Computed values

orthorhombic Ba2GaSbS5 (Pnma) by r2SCAN+rVV10 → volume per atom 26.8 Å³/atom
tetragonal PdAg2Au (P4/mmm) by linear response in PBEsol → electron-phonon coupling constant λ 0.11
Rb2MgSiO4 (I-4) by DFT-HSE06 → computed lowest direct bandgap 5.63 eV
orthorhombic CsCu2Br3 (Cmcm) by DFT-r2SCAN (remark: without LO-TO splitting) → highest Γ-point phonon frequency 183 cm⁻¹
rhombohedral PbHfO3 (R3m) by DFT-r2SCAN → D_calc 10.01 g/cm³, decomposition energy (negative if stable) 19 meV atom⁻¹, cohesive energy (E_coh) 6.30 eV/atom
triclinic Nb2Se3Cl4 (P1) by r2SCAN+rVV10 → D_calc 4.14 g/cm³, decomposition energy (negative if stable) 22 meV atom⁻¹, cohesive energy (E_coh) 4.24 eV/atom
hexagonal KAu5 (P6/mmm) by r2SCAN+rVV10 → volume per atom 21.0 Å³/atom [experiment: volume = 20.75 Å³/atom (diffraction)]
monoclinic NaMgBO3 (C2/c) by DFT-r2SCAN → computed energy gap 4.60 eV
monoclinic RbHClF (Cm) by G0W0 from r2SCAN → minimum direct gap from r²SCAN-based G₀W₀ 9.06 eV, E_g,dir − E_g (G0W0 on r2SCAN) 0.04 eV
Mn3PdN antiperovskite by DFT-r2SCAN → D_calc 7.52 g/cm³, decomposition energy (negative if stable) -31 meV atom⁻¹, cohesive energy (E_coh) 4.26 eV/atom, D(E_F) 0.39 per eV per atom
rhombohedral Zn(IO3)Cl (R3) by r2SCAN+rVV10 → volume per atom 21.9 Å³/atom
InOI (Pmmn) by DFT-r2SCAN → electronic dielectric permittivity ε_el (r2SCAN meta-GGA) 4.82
hexagonal MgTi4C2Se (P-6m2) by DFT-r2SCAN → D_calc 4.55 g/cm³, cohesive energy (E_coh) 5.64 eV/atom, D(E_F) 0.354 per eV per atom
tetragonal LiBe2B2 (I41/amd) by DFT-PBEsol → ΔH_f 0.20 eV/atom
monoclinic Ta2O3Cl4 (C2/m) by DFT-r2SCAN → electronic part of the relative permittivity (ε_el) 3.78
hexagonal BaPb2Cl3F3 (P-62m) by DFT-HSE06 → ΔH_f -2.31 eV/atom
orthorhombic Hf2Ni3Bi3 (Imm2) by r2SCAN with spin-orbit coupling → Fermi-surface-averaged spin splitting in r²SCAN 117 meV
rhombohedral Na4BaAsP (R3m) by r2SCAN+rVV10 → computed energy gap 1.29 eV
Ca2Rh5B4 (Fmmm) by DFT-r2SCAN → D_calc 7.08 g/cm³, decomposition energy (negative if stable) 4 meV atom⁻¹, cohesive energy (E_coh) 5.80 eV/atom, D(E_F) 0.38 per eV per atom
trigonal BaCd2P2 (P-3m1) by r2SCAN+rVV10 → ΔH_f -0.76 eV/atom
beta-BaZn2P2 by DFT-r2SCAN → D_calc 5.15 g/cm³, decomposition energy (negative if stable) 25 meV atom⁻¹, cohesive energy (E_coh) 3.17 eV/atom
cubic perovskite BaZrO3, start: HSE06 by G0W0 from HSE06 → smallest direct quasiparticle gap from G0W0 on top of HSE06 5.89 eV, G0W0 offset of the lowest direct gap above the band gap (HSE06 starting point) 0.34 eV [experiment: smallest direct gap = 5.3 eV (cubic perovskite, Gamma-Gamma)]
CaMg5P4 (P-3m1) by a calculation of effective masses (r2SCAN on HSE06's structure, without spin-orbit coupling) → r2SCAN-calculated average m_h* 0.44 m0, electron DOS mass 2.23 m0, m*_e along the lightest axis 0.33 m0, maximum directional electron effective mass 15.77 m0, energy of the next band above the CBM at the same k-point, relative to the CBM 0.47 eV, m*_DOS,h 0.64 m0
hexagonal TiN (P63/mmc) by DFT-r2SCAN → ΔH_f -1.91 eV/atom [experiment: TiN (face-centred cubic, Fm-3m): formation enthalpy = -80.5 kcal/mol, or -1.75 eV/atom]
zinc-blende AgCl by r2SCAN+rVV10 → magnetic moment per atom 0.00 μB/atom
tetragonal CaRu2P2 (I4/mmm) by DFT-PBEsol → electron-phonon resistivity at room temperature along the direction of highest conductivity 12.42 micro-ohm cm, electrical resistivity anisotropy ratio (max/min) 1.43, electron-phonon resistivity at 77 K in the Ziman approximation 1.85 micro-ohm cm, phonon-limited TCR at room temperature 0.39 % per K, electron momentum relaxation time at room temperature (Drude model) 17.7 fs, Drude plasma frequency ω_p from PBEsol 4.22 eV
monoclinic Y4CI5 (C2/m) by r2SCAN+rVV10, from the Fermi surface → mean free-carrier plasma frequency ω_pl 1.62 eV
rhombohedral Li7Ba2Au (R3m) by DFT-r2SCAN → ΔH_f -0.14 eV/atom
Na3LiBe2F8 (P21/c) by DFT-r2SCAN (remark: without LO-TO splitting) → highest Γ-point phonon frequency 981 cm⁻¹
cubic TlInCl2 (Fm-3m) by r2SCAN, of the electrons alone, at long wavelengths → n_max − n_min 0.000, refractive index 2.413
cubic YThH6 (Pm-3) by DFT-PBE → magnetic moment per atom 0.00 μB/atom
monoclinic TiTaS4 (P2/m), wavelength: 633, thickness: 10 by r2SCAN, from the optical spectrum → intraband plasma energy ħω_p 3.43 eV